According to r2SCAN meta-GGA, Al<sub>2</sub>InP<sub>3</sub> (Imm2) (using the InAl<sub>2</sub>As<sub>3</sub> cell parameters) has a G<sub>VRH</sub> of 42.62 GPa, a modulus of elasticity (Hill average) of 99.85 GPa, a Voigt-Reuss-Hill Poisson ratio ν<sub>VRH</sub> of 0.171, a longitudinal wave velocity of the polycrystalline aggregate of 6.034 km s⁻¹ and a polycrystalline transverse sound velocity of 3.800 km s⁻¹. At the rSCAN level, NaBaVF6 (P312) (+1% biaxial strain in the (0001) plane) shows a largest atomic spin magnetic moment of 1.822 μ_B. According to DFT (PBEsol), MgPb<sub>2</sub>SnTe<sub>4</sub> (C2/m) has a reciprocal of the direction-averaged inverse hole effective mass of 0.138 mₑ. At the DFT (PBEsol) level, CuGe<sub>2</sub>Mn<sub>5</sub> (Amm2) (-2% uniaxial deformation along [010]) shows a volume per atom of 11.6 Å³ per atom. According to MACE-MPA-0 (machine-learned potential), CGaMnZr (P-6m2) has a volume per atom of 13.9 Å³ per atom. At the SevenNet-0 (machine-learned potential) level, Al<sub>4</sub>P<sub>4</sub>SZn (R3m) shows a G<sub>VRH</sub> of 30.48 GPa, a modulus of elasticity (Hill average) of 81.21 GPa, an elastic modulus C<sub>11</sub> of 124.9 GPa, an elastic modulus C<sub>12</sub> of 60.49 GPa, an elastic modulus C<sub>13</sub> of 54.31 GPa and an elastic modulus C<sub>33</sub> of 138.9 GPa. According to DFT (PBEsol), NiO<sub>6</sub>Sr<sub>2</sub>U (Fm-3m) (remark: doubtful) has a reciprocal of the direction-averaged inverse hole effective mass of 2.057 mₑ. At the DFT (PBEsol) level, Cd<sub>4</sub>HgS<sub>2</sub>Te<sub>3</sub> (Cm) shows a formation enthalpy of -0.38 eV per atom. According to SevenNet-l3i5 (machine-learned potential), Cd<sub>5</sub>HgSe<sub>3</sub>Te<sub>3</sub> (P3m1) (remark: without LO-TO splitting) has a top zone-centre optical mode of 175 1/cm. According to OFR2, Al<sub>4</sub>CoIr<sub>5</sub> (P4/mmm) (remark: doubtful: it includes the strain energy of another functional's geometry) has a formation enthalpy of -0.72 eV per atom. According to SevenNet-l3i5 (machine-learned potential), CuF<sub>6</sub>Sn (I4/m) has a volume per atom of 15.7 Å³ per atom. Experimentally, CuF6Sn (R-3) has a volume of 13.12 Å³/atom (diffraction). At the r2SCAN meta-GGA level, orthorhombic BaSi<sub>2</sub> (under biaxial strain of +3.6% in the (100) plane) shows an a of 8.793 angstrom, a cell parameter along the b axis of 6.992 angstrom, a lattice parameter c of 12.01 angstrom, a D<sub>calc</sub> of 3.481 g/cm3, a ⟨d<sub>NN</sub>⟩ of 2.736 angstrom and a shortest bond length from Si to its first coordination sphere of 2.397 angstrom. Experimentally, BaSi2 (Pnma) has a = 8.92, b = 6.75, c = 11.57 Å (diffraction, on the paper's own axes). Experimentally, unstrained BaSi2 (orthorhombic BaSi2 type, Pnma) has a density of 3.68 g/cm³.